Simulation summary

When Ta6FeC3S6 (C2/m) is calculated with HSE06, the computed band gap Eg is 0.00 eV.
We ran PBEsol+DMFT on CrSi (P21/c) and found that its largest long-lived d-shell local moment in the paramagnetic state is 0.332 μ_B, its maximum equal-time d-shell moment is 1.975 μ_B and its quasi-particle mass in units of the bare band mass is 1.371.
When Fe4PtAl2 (R-3m) (under 2 GPa pressure) is calculated with EAM (force field), the mean atomic volume is 12.3 A^3/atom.
We ran r²SCANh on orthorhombic-I ZrO2 (Pbca) (-0.8% biaxial strain in the (001) plane) and found that its computed min. direct gap is 5.300 eV. In the lab, unstrained ZrO2 (monoclinic, P21/c) shows a smallest direct gap of 5.3 eV (electron energy loss spectroscopy).
We ran PBEsol on RuPtAgAl (F-43m) and found that its ρ_calc is 12.04 g cm⁻³, its mean nearest-neighbour (NN) spacing is 2.682 angstrom, its unit-cell parameter a is 6.195 angstrom and its average nearest-neighbor distance at the 8-coordinate Ag site is 2.682 angstrom.
We ran r2SCAN on TiRu2MoN4 (P-3m1) (on the lattice of CrRu2MoN4) and found that its mean nearest-neighbour (NN) spacing is 2.101 angstrom and its average nearest-neighbor distance at the 6-coordinate Ti site is 2.038 angstrom.
When BaCo2Sn2 (I4/mmm) is calculated with PBEsol, the mean atomic volume is 22.0 A^3/atom.
When YAlSi2 (P-3m1) is calculated with LDA (VWN), the density of electronic states g(E) within roughly 0.2 eV on either side of the Fermi level is 0.277 states/eV per atom.